Simulation summary

crystal; symmetry; case; functional; remark; result; lab value
NbHfGe2O8; P-4m2, no. 115; pressurized to 3 GPa; GGA-PBE; -; electronic DOS in a window of about ±0.4 eV centered on the Fermi energy 0.177 states/eV per atom; -
TaZrHfO6; P3m1, no. 156; -; MACE-MPA-0 (machine-learned potential); -; "Hill-averaged shear modulus GH 91.99 GPa; Hill-averaged Young's modulus 247.4 GPa; C11 387.4 GPa; C12 178.7 GPa; C13 233.6 GPa; C33 326.6 GPa"; -
TaRuBa2O6; P4/mmm, no. 123; +3.6% biaxial strain parallel to (001), zero out-of-plane strain; GGA-PBEsol; -; magnetic moment 0.13 μB per atom; -
Zn2NI; P3m1, no. 156; -; PBE+rVV10L; -; calculated band-gap energy 0.15 eV; -
ScB2N3; R32; -; rVV10; -; ΔHf -0.92 eV atom⁻¹; -
LaKTe2; R-3m, no. 166; uniaxial strain ε = +1% along [1-100]; MACE-MPA-0 (machine-learned potential); -; "E_strain 0.556 meV per atom; uniaxial normal stress (compression negative) 0.451 GPa"; -
Ag3Cl2Br; I4/mmm, no. 139; -; GGA-PBE; -; ΘD (elastic) 128.1 K; -
GaIn3Se3S; P3m1, no. 156; -; r2SCAN+rVV10; without LO-TO splitting; maximum zone-center phonon frequency (no LO-TO splitting) 283 cm⁻¹; -
ZnSn3O4; P4mm; -; optB88-vdW; -; atomic volume 18.2 Å3/atom; -
La3SrAs3S; P-6m2, no. 187; -; GGA-PBEsol; -; atomic volume 32.9 Å3/atom; -
PbCdTe2; P3m1, no. 156; -; r²SCAN; doubtful; harmonic mean of the directional hole effective masses 0.486 m0; -
AlGa2InO6; R3, no. 146; -; mBJ; -; effective mass of electrons 0.33 m0; -
vacancy-ordered double perovskite cesium hexachlorostannate(IV); -; -; r2SCAN+SOC; -; atomic volume 32.0 Å3/atom; volume 30.97 Å³/atom (diffraction)
TiMoN2; P4/mmm; -; PET-OMat-S (machine-learned potential); -; "Hill-averaged shear modulus GH 84.38 GPa; Hill-averaged Young's modulus 230.1 GPa; C11 410.6 GPa; C12 296.6 GPa; C13 152.0 GPa; C33 506.3 GPa"; -
monoclinic hafnium dioxide; P21/c, no. 14; (001) plane strained biaxially by +4.5%; PBE0@PBE; -; calculated minimum direct band gap 6.545 eV; unstrained HfO2 (monoclinic, P21/c): smallest direct gap 5.61 eV (powder, 300 K, diffuse reflectance)
NbTiSiGe; Pm; on the lattice of ZrTiSiGe; GGA-PBE; -; electronic DOS in a window of about ±0.2 eV centered on the Fermi energy 0.610 states/eV per atom; -